Computed values

## triclinic C₈H₅ClN₂O₆ (P1̄)
r2SCAN + SOC results
r2SCAN band gap with spin-orbit coupling: 2.90 eV

## cubic Hg₃OCl₄ (P2₁3)
r2SCAN + SOC results
r2SCAN band gap with spin-orbit coupling: 1.86 eV

## monoclinic P₄S₆ (P2₁/m)
r2SCAN + SOC results
r2SCAN band gap with spin-orbit coupling: 2.25 eV

## Pb2ZrTiO6 (I4mm)
r2SCAN + SOC results
r2SCAN band gap with spin-orbit coupling: 2.54 eV

## trigonal Bi₄Mg₅Ca (P3̄m1)
r2SCAN + SOC results
r2SCAN band gap with spin-orbit coupling: 0.00 eV

## C16H19OP (Pc)
r2SCAN + SOC results
r2SCAN band gap with spin-orbit coupling: 4.21 eV

## triclinic C₂₈H₄₀B₂N₈Ni (P1̄)
r2SCAN + SOC results
r2SCAN band gap with spin-orbit coupling: 2.28 eV

## Ag3BiS3 (R3c)
r2SCAN + SOC results
r2SCAN band gap with spin-orbit coupling: 0.79 eV

## monoclinic C₂H₃CuN₄S (P2₁/c)
r2SCAN + SOC results
r2SCAN band gap with spin-orbit coupling: 2.24 eV

## trigonal RuRbAsO₆ (P312)
r2SCAN + SOC results
r2SCAN band gap with spin-orbit coupling: 0.39 eV

## tetragonal HgCu₂I₄ (P4̄2m)
r2SCAN + SOC results
r2SCAN band gap with spin-orbit coupling: 0.49 eV
experiment: HgCu2I4 (I-42m): band gap = 1.96 eV (film, optical measurement)

## cubic RuFeTiGe (F4̄3m)
r2SCAN + SOC results
r2SCAN band gap with spin-orbit coupling: 0.40 eV

## monoclinic C₂H₃Cd₂N₃O₅S (C2/c)
r2SCAN + SOC results
r2SCAN band gap with spin-orbit coupling: 4.31 eV

## orthorhombic Hg₇O₃Cl₂ (Pbcm)
r2SCAN + SOC results
r2SCAN band gap with spin-orbit coupling: 1.26 eV

## cubic Sc₂Pd₂O₇ (Fd3̄m)
r2SCAN + SOC results
r2SCAN band gap with spin-orbit coupling: 1.72 eV

## orthorhombic MgRbCs₂Cl₅ (Immm)
r2SCAN + SOC results
r2SCAN band gap with spin-orbit coupling: 5.14 eV

## tetragonal Ag₂BaSiSe₄ (I4̄2m)
r2SCAN + SOC results
r2SCAN band gap with spin-orbit coupling: 0.71 eV
experiment: band gap = 1.83 eV (tetragonal)

## orthorhombic HgRb₂Br₃Cl (Immm)
r2SCAN + SOC results
r2SCAN band gap with spin-orbit coupling: 1.40 eV

## cubic FeMg₂H₆ (Fm3̄m)
r2SCAN + SOC results
r2SCAN band gap with spin-orbit coupling: 2.45 eV

## tetragonal SnZn₂SiN₄ (I4̄)
r2SCAN + SOC results
r2SCAN band gap with spin-orbit coupling: 1.83 eV

## CdSb-type ZnAs
r2SCAN + SOC results
r2SCAN band gap with spin-orbit coupling: 0.61 eV
experiment: band gap = 0.9 eV (diffuse reflectance)

## monoclinic C₆HOF₅ (P2₁/c)
r2SCAN + SOC results
r2SCAN band gap with spin-orbit coupling: 3.46 eV

## orthorhombic NaSi₂N₃ (Cmc2₁)
r2SCAN + SOC results
r2SCAN band gap with spin-orbit coupling: 4.94 eV

## rhombohedral SrPtB₂O₆ (R3̄)
r2SCAN + SOC results
r2SCAN band gap with spin-orbit coupling: 2.67 eV